Computed values

Calculations on LiSrBO3 (P21/c) with r2SCAN+rVV10 yield an enthalpy of formation of -2.89 eV/atom.

With HSE06 hybrid DFT, we obtain for Na₂In₂GeS₆ (Cc) an enthalpy of formation of -0.86 eV/atom.

Calculations on perovskite KNiF₃ with HSE06+D3 yield an isotropic shear modulus of 46.7 GPa, an E_iso of 119 GPa, a Poisson coefficient ν in the isotropic approximation of 0.274, a single-crystal elastic constant C11 of 168 GPa, a single-crystal elastic constant C12 of 47.1 GPa and a single-crystal elastic constant C13 of 47.1 GPa. Measurements on it find a shear modulus of 45.6 GPa (perovskite, 298 K, Hill average of measured single-crystal constants, ultrasonic pulse) and a Poisson's ratio of 0.273 (perovskite, 298 K, Hill average of measured single-crystal constants, ultrasonic pulse).

With LAK, we obtain for C40 CrSi₂ (P6₂22) an a-axis length of 4.386 Å and a cell length c of 6.335 Å. When it is measured, a = 4.431, c = 6.364 Å (single crystal, XRD).

Calculations on C14 Laves phase NbFe₂ (P6₃/mmc) with r2SCAN+rVV10 yield an energy of cohesion of 5.57 eV/atom.

With SCAN, we obtain for rock-salt BaO (Fm-3m) an a-axis length of 5.537 Å. Experimentally, it has a = 5.534 Å (cubic).

Calculations on NaBO₂ (R3̄c) with BEEF-vdW yield an enthalpy of formation of -2.29 eV/atom. Experimentally, NaBO2 (R-3c) has a formation enthalpy of -975.7 kJ/mol (298 K).

With rev-vdW-DF2, we obtain for BaMn2As2 (I4/mmm) an average volume per atom of 21.7 Å³ per atom.

Calculations on marcasite-type CrSb₂ with HSE06+D3 (remark: D3 may have made this false) yield an average volume per atom of 22.1 Å³ per atom. Experiment gives it a volume of 22.59 Å³/atom (diffraction).

Calculations on BaB₆ (Pm3̄m) with HSE06 hybrid DFT yield a bulk modulus K of 151 GPa.

With PBEsol, harmonic, on the crystal relaxed again in that, we obtain for xenotime HoPO₄ (remark: without LO-TO splitting) a highest Γ-point phonon frequency of 1042 cm-1. In experiments on HoPO4 (I41/amd), the highest zone-centre phonon is 1057 cm⁻¹ (Raman).

Calculations on pseudo-hollandite TlCr₅Se₈ with HSE06 hybrid DFT yield a spin magnetic moment μS on the chromium atom of 3.03 Bohr magnetons.

Calculations on alpha-BeBr₂ with SCAN yield an average volume per atom of 27.9 Å³ per atom. As measured, it has a volume of 26.77 Å³/atom (diffraction).

Calculations on olivine-type Mg₂GeSe₄ with r2SCAN meta-GGA yield a computed energy band gap of 1.85 eV. In experiments on Mg2GeSe4 (Pnma), the band gap is 2.02 eV (orthorhombic, single crystal).

With PBE0, we obtain for LiH (Fm3̄m) a low-frequency dielectric constant of 13.7. Experiment gives it a static permittivity of 12.9 (298 K, lithium-7 isotope).

With MS2, we obtain for Pd₃P₂S₈ (P3̄m1) an enthalpy of formation of -0.34 eV/atom.

Calculations on berndtite (SnS₂) (P3̄m1) with HSE06 hybrid DFT (remark: without LO-TO splitting) yield a highest Γ-point phonon frequency of 355 cm-1. When SnS2 (P-3m1) is measured, the highest zone-centre phonon is 339 cm⁻¹ (single crystal, room-temperature far-infrared reflectivity).

Calculations on zinc-blende GaP (F-43m) (on the r2SCAN structure) with HSE06 hybrid DFT yield a computed minimum direct band gap of 2.80 eV. When GaP (F-43m) is measured, the smallest direct gap is 2.74 eV.

Calculations on GdNi (Cmcm) with HSE06 hybrid DFT yield an enthalpy of formation of -0.32 eV/atom. Measurements on it find a formation enthalpy of -60.6 kJ/mol, or -0.314 eV/atom (powder, direct synthesis calorimetry).

With optB88-vdW, we obtain for MgIn2S4 (Imma) a computed minimum direct band gap of 0.86 eV.

With RPBE, we obtain for AlBr₃ (P2₁/c) (remark: it relaxed far from the starting structure) an average volume per atom of 56.8 Å³ per atom. As measured, AlBr3 (P21/c) has a volume of 34.16 Å³/atom (293 K, diffraction).

With AM05, we obtain for rhombohedral LaAlO3 (R-3c) an a-axis length of 5.359 Å and a cell length c of 13.062 Å. In experiments on it, a = 3.78 Å (perovskite).

Calculations on Ta (Im-3m) with r2SCAN meta-GGA yield an average volume per atom of 18.1 Å³ per atom. Experimentally, it has a volume of 18.01 Å³/atom (diffraction).

With PBE0, we obtain for PdCrO₂ delafossite (remark: in its own antiferromagnetic order) a net spin moment of 0.00 μB/atom.

Calculations on Y3Fe5O12 (Ia-3d) with PBE0 yield a single-crystal elastic constant C33 of 271 GPa, a single-crystal elastic constant C44 of 78.7 GPa and a single-crystal elastic constant C66 of 78.7 GPa. Experimentally, it has a C44 of 76.6 GPa (garnet, 298 K).

Calculations on Rb₂CO₃ (P2₁/c) with RPBE (remark: it relaxed far from the starting structure) yield an enthalpy of formation of -1.64 eV/atom. As measured, it has a formation enthalpy of -1136 kJ/mol (298 K).

Calculations on CeRhAs (Pnma) with AM05 yield an enthalpy of formation of -1.11 eV/atom.

Calculations on rock-salt LaS (Fm3̄m) with revPBE+D3 yield an isotropic shear modulus of 41.6 GPa, an E_iso of 108 GPa, a Poisson coefficient ν in the isotropic approximation of 0.296, a single-crystal elastic constant C11 of 226 GPa, a single-crystal elastic constant C12 of 19.3 GPa and a single-crystal elastic constant C13 of 19.3 GPa.

Calculations on hcp Re (P63/mmc) with r2SCAN, at 300 K with vibrations yield an average volume per atom of 14.8 Å³ per atom. In experiments on it, the volume is 14.71 Å³/atom (diffraction).

With B3LYP, we obtain for α-MoO₃ (on the r2SCAN+rVV10 structure) (remark: it relaxed far from the starting structure) a computed energy band gap of 3.63 eV. In experiments on it, the band gap is 3.2 eV (orthorhombic alpha-MoO3).

Calculations on tephroite (Mn₂SiO₄) with vdW-DF-cx yield an isotropic shear modulus of 43.9 GPa, an E_iso of 118 GPa, a Poisson coefficient ν in the isotropic approximation of 0.340, a single-crystal elastic constant C11 of 149 GPa, a single-crystal elastic constant C12 of 89.9 GPa and a single-crystal elastic constant C13 of 83.8 GPa. When Mn2SiO4 (Pnma) is measured, the shear modulus is 54.6 GPa (ultrasonic resonance) and the Poisson's ratio is 0.314 (olivine, single crystal, 298 K, Hill average of single-crystal constants, resonance).

Calculations on KCu₃S₂ (C2/m) with r2SCANh yield an a-axis length of 14.607 Å, a b of 3.889 Å, a cell length c of 8.211 Å and a ∠(a, c) of 113.21 degrees. When it is measured, a = 14.773, b = 3.946, c = 8.182 Å (single crystal, X-ray diffraction, on the paper's own axes).